Benchmark for TmCo2B2C (I4/mmm)

Lattice constant a. Calculations give 3.46 Å with PBEsol. Measurements give 3.473 Å (polycrystal, 295 K, powder X-ray diffraction).

Lattice constant c. Calculations give 10.29 Å with PBEsol. Measurements give 10.647 Å (polycrystal, 295 K, powder X-ray diffraction).